HgMoO4 (space group #15) was studied in r2SCAN+U, where its average volume per atom equals 13.8 Å³ per atom. When it is measured, the volume is 13.58 Å³/atom (diffraction).

Within r²SCAN, La3CSb (space group #65) is found to have a density ρ of 6.51 g/cm3, an energy of cohesion of 5.11 eV per atom and a total density of states (TDOS) at E_F of 0.675 per eV per atom.

Na2MoO4 (space group #2) was studied in r²SCAN, where its average volume per atom equals 17.1 Å³ per atom. As measured, Na2MoO4 (Fd-3m) has a volume of 13.50 Å³/atom (298 K, diffraction).

CaY2Be2Si2O10 (space group #14) was studied in r²SCAN, where its bulk modulus K equals 145 GPa.

ScCo2Si (space group Fm-3m) was studied in r²SCAN, where its average volume per atom equals 12.5 Å³ per atom.

Within r2SCAN+rVV10, BSe (space group #36) is found to have a magnetic moment of 0.00 μ_B/atom.

Within RPBE, the (001) surface of ReMnB4 (space group Pmma) is found to have a RPBE ΔE_ads(*C) of 1.56 eV, a RPBE ΔE_ads(*O) of -0.33 eV and a carbon adsorption energy minus oxygen adsorption energy calculated with the RPBE functional of 1.89 eV.

brannerite-type ThTi2O6 was studied in HSE06, where its calculated energy gap equals 4.72 eV.

Within r²SCAN, Zr24OsW7N48 (space group #8) is found to have an average volume per atom of 12.5 Å³ per atom.

Within r²SCAN, TaNb38O40 (space group P4) is found to have a magnetic moment of 0.00 μ_B/atom.

Mn2As2O7 (space group C2) was studied in r²SCAN, where its average volume per atom equals 12.6 Å³ per atom. When Mn2As2O7 (C2/m) is measured, the volume is 12.57 Å³/atom (295 K, diffraction).

GaGeS (space group #166) was studied in optB86b-vdW, where its calculated energy gap equals 0.00 eV.

V4SiC3 (space group P63/mmc) was studied in r²SCAN, where its density ρ equals 5.52 g/cm3, its signed distance to the hull of all other phases (positive above) equals 66 meV per atom, its energy of cohesion equals 6.34 eV per atom and its total density of states (TDOS) at E_F equals 0.71 per eV per atom.

Within r²SCAN, MgZn2F6 (space group P42/mnm) is found to have a bulk modulus K of 113 GPa.

Within r²SCAN, Sr2HfGeO6 (space group #225) is found to have a magnetic moment of 0.00 μ_B/atom.

Li11(PO4)4 (space group #11) was studied in r²SCAN, where its average volume per atom equals 10.2 Å³ per atom.